Compound  Space group  Case  Functional  Remark  Computed direct band gap [eV]  experiment
Na₂SO  P31m  -  HSE06@PBE  -  2.863  -
Ge2SbAsTe5  P3m1  +0.5% biaxial strain in the (0001) plane  PBE0@PBE  doubtful: the step to a band edge, which was taken from another method's bands, may not hold here  0.995  -
lithium hexafluorophosphate  R3̄  -  GW (G0W0@PBE)  -  12.99  -
LiAgCl₂  R3̄m  +1.6% strain applied along the [11̄00] axis  HSE06@PBE  -  4.568  -
Bi₃SbTe₆  -  two-dimensional (2D) nanosheet, +1% uniaxial strain along the shortest lattice vector  HSE06@PBE  -  1.544  -
wurtzite gallium phosphide  P6₃mc  -  revPBE+D3(BJ)  -  1.470  GaP (P63mc): band gap 2.19 eV (nanostructure, film, 10 K, photoluminescence excitation)
SrCaGaTaO₆  I4̄  (001)-plane biaxial strain: +1.2%  mBJ  -  5.421  -
Ge2WO5  C2/m  -  r2SCAN  -  3.156  -
carbon dioxide  P4₂/mnm  -  HSE06@PBE  -  2.704  -
LaLuO3  P3m1  +1.6% biaxial strain in the (0001) plane  MS2  -  4.562  unstrained LaLuO3 (perovskite, Pnma): optical gap 5.6 eV
BAlN₂  P4̄m2  -  PBE+D3(BJ)  -  3.062  -
HfSSe  P3m1  -0.75% uniaxial strain along [1-100]  rev-vdW-DF2  -  1.529  -
ferroelectric lithium niobate  -  -0.8% strain applied along the [0001] axis  HSE06@PBE  -  5.497  unstrained LiNbO3 (R3c): smallest direct gap 3.9 eV (single crystal, 298 K, direct transition)
Mg₂CdZnO₄  P3m1  (112̄0)-plane biaxial strain: +1%  HSE06@PBE  -  2.372  -
wurtzite germanium carbide  -  under 4.5 GPa pressure  PBE  -  3.129  -
4H-SiC  P63mc  +3.6% biaxial strain in the (0001) plane  LDA (VWN)  -  3.075  unstrained SiC (3C, F-43m): smallest direct gap 6.0 eV (298 K)